formula, space group, measured, theory, formation energy [eV/atom]
double perovskite barium magnesium tungstate, Fm-3m, -, B3LYP, -2.96
SnMnPd2, Fm-3m, -, PBEsol, -0.36
MnSn2, I4/mcm, "formation enthalpy -27.4 kJ/mol (tetragonal, 298 K)", PBEsol, 0.00
Rh3Th7, P6_3mc, "formation enthalpy -757.3 kJ/mol (hexagonal, 298 K)", RPBE, -0.59
FeSi-type GaPd, -, "formation enthalpy -143.2 kJ/mol (powder, direct synthesis calorimetry)", vdW-DF-cx, -0.67
PrPt2, Fd-3m, -, revTPSS, -0.99
cubic barium zirconate, -, "formation enthalpy -1780 kJ/mol (cubic perovskite, powder, 298.15 K, emf third-law analysis combined with binary oxide data)", vdW-DF2, -3.67
kesterite-type CZTS, -, "formation enthalpy -468 kJ/mol (at 298 K, by reaction calorimetry from simple sulphides)", revPBE, -0.42